PtAl5 (P-3m1) was studied in HSE12s, where its calculated band gap E_g equals 0.00 eV.
TiPtRu2 (P4/mmm) was studied in PET-OMat-S (machine-learned potential), where its average volume per atom equals 14.5 Å^3/atom.
Ag2HgSiS3Se (Cm) was studied in SevenNet-0 (machine-learned potential), where its Voigt–Reuss–Hill shear modulus equals 11.56 GPa, its Young's modulus (Voigt–Reuss–Hill average) equals 32.06 GPa, its Poisson's ratio (Voigt–Reuss–Hill average) equals 0.387, its polycrystalline longitudinal sound velocity equals 3.419 km/s, its transverse sound velocity v_t of the polycrystalline aggregate equals 1.470 km/s and its θ_D^el equals 171.3 K.
Within DFT (r2SCAN), Hg2SnSiP4 (I-4) (remark: doubtful) is found to have an average lattice thermal conductivity at room temperature of 2.412 W/mK, a κ_ph ∥ c at room temperature of 2.068 W/mK and an isotopically pure lattice thermal conductivity κ_pure at room temperature, averaged over x, y and z of 2.440 W/mK.
Within DFT (PBEsol), Sc4HfRu (P4/mmm) is found to have a C33 of 95.38 GPa, a C44 of 41.41 GPa, a ħω_p (directional average) of 2.988 eV, a basal-plane Drude plasma energy ħω_p of 3.200 eV, an ω_p ∥ c of 2.511 eV and a direction-averaged ρλ of 15.26 10⁻¹⁶ Ω m².
Within DFT (LDA), ZrGe2 (Fddd) is found to have a calculated band gap E_g of 0.00 eV. In the lab, ZrGe2 (oC12 (ZrSi2), Cmcm) shows a band gap of 0 eV (a metal, no gap).
NiSn4 (I4/mmm) (biaxially strained by +2.4% in the (001) plane, cell otherwise fixed) was studied in DFT (r2SCAN), where its D(E) averaged from about 0.2 eV below to about 0.2 eV above E_F equals 0.493 states/eV per atom, its energy relative to the unstrained structure equals 13.42 meV/atom and its mean in-plane stress σ_∥ (positive = tensile) equals 3.487 GPa.
Within hybrid DFT (HSE06), Na2MgSiSe4 (I-42m) (in the Na2CdSiSe4 lattice) is found to have a calculated min. direct gap of 3.268 eV.
ScZnIn2 (P4/mmm) was studied in WC, where its D(E) averaged from about 0.2 eV below to about 0.2 eV above E_F equals 0.332 states/eV per atom, its average Fermi velocity equals 7.794 10⁵ m/s, its Voigt–Reuss–Hill shear modulus equals 50.15 GPa, its Young's modulus (Voigt–Reuss–Hill average) equals 124.2 GPa, its C11 equals 137.2 GPa and its C12 equals 50.30 GPa.
HgCdZn2Se4 (Pmm2) was studied in PET-OMat-S (machine-learned potential), where its lowest q = 0 optical phonon frequency ν_opt (minus sign if imaginary) equals 25.05 cm⁻¹, its average lattice thermal conductivity at room temperature equals 1.771 W/mK and its isotopically pure lattice thermal conductivity κ_pure at room temperature, averaged over x, y and z equals 1.799 W/mK.
TiTa2W (Immm) was studied in r²SCAN+SOC, where its D(E) averaged from about 0.4 eV below to about 0.4 eV above E_F equals 1.101 states/eV per atom.
Within DFT (LDA), HfNb2TaC4 (Pmmm) (remark: doubtful: it includes the strain energy of another functional's geometry) is found to have an enthalpy of formation of -0.75 eV atom⁻¹.
TaNb2MoP4 (P3m1) was studied in DFT (r2SCAN), where its mass density equals 7.838 g/cm3, its avg. NN distance r_NN equals 2.509 Å, its lattice parameter a equals 3.305 Å, its c-axis length equals 13.14 Å and its average distance from the Nb site to its 6 nearest neighbors equals 2.535 Å.
karrooite (magnesium dititanate) (Cmcm) was studied in DFT (r2SCAN) (remark: without LO-TO splitting), where its highest optical phonon frequency at Γ equals 790 cm⁻¹. Measurements on it find a highest zone-centre phonon of 784 cm⁻¹ (at room temperature, by Raman spectroscopy, on a powder).
Within HSE12s, BaGe2 (P-3m1) is found to have a lowest q = 0 optical phonon frequency ν_opt (minus sign if imaginary) of 101.4 cm⁻¹.
MgCN2 (magnesium cyanamide) (Pnma) was studied in DD-r²SCANH, where its calculated band gap E_g equals 7.22 eV.